La4Se3O4 [Amm2], -2.4% biaxial strain in the (010) plane by r2SCAN => volume 20 Å³/atom [lab value: unstrained La4Se3O4 (Amm2): volume = 21.02 Å³/atom (298 K, diffraction)]
AuCuF4 [C2/m] by r2SCAN+rVV10 => volume 13 Å³/atom
CdZnSSe [R3m], -4.5% uniaxial strain along [0001] by PBEsol => volume 23 Å³/atom
Al4As3GaN2 [R3m] by PET-MAD-S 1.6 (machine-learned potential) => volume 17 Å³/atom
wurtzite zinc selenide [P63mc] by rMS-RPBEl => volume 23 Å³/atom [lab value: volume = 22.39 Å³/atom (diffraction)]
AgCsSe [P63/mmc] by LDA => volume 30 Å³/atom
In5Ni [P4/mmm] by r2SCAN => volume 23 Å³/atom
AgCaIn2 [Cmcm] by HSE06 => volume 24 Å³/atom
SiGe [P-3m1] by LDA => volume 21 Å³/atom
InSb2 [P-3m1] by MS2 => volume 28 Å³/atom
AsHg2I2 [P-1], at 6 gigapascals by r2SCAN+D3(BJ) => volume 28 Å³/atom
NaCdCl3 [Pm-3m] by r2SCAN => volume 28 Å³/atom
N5Ta2VZr2 [P-6m2] by PET-OMat-S (machine-learned potential) => volume 11 Å³/atom
B2CuTi2 [Cmmm] by HISS+SOC => volume 11 Å³/atom
In5PSb4 [R3m] by BEEF-vdW => volume 35 Å³/atom
mercury(II) cyanamide (HgCN2) [P21/c] by optPBE-vdW => volume 16 Å³/atom [lab value: volume = 15.25 Å³/atom (diffraction)]
Hf3VPt4 [I4mm] by OFR2 => volume 17 Å³/atom
TiP2O6F2 [P-3m1] by SevenNet-l3i5+D3(BJ) (machine-learned potential) => volume 13 Å³/atom
Al2SSe3Tl2 [P3m1] by HSE06 => volume 23 Å³/atom
MgAl2TiO6 [R3], -1.2% uniaxial strain along [0001] by r2SCAN => volume 9 Å³/atom
TiZr2S3Se3 [P3m1] by r2SCAN+rVV10 => volume 23 Å³/atom
F6LiNaTi [P312] by PBEsol => volume 12 Å³/atom
Al6TaV [P4/mmm] by r2SCAN => volume 15 Å³/atom
B2NP [I-42d] by r2SCAN => volume 9 Å³/atom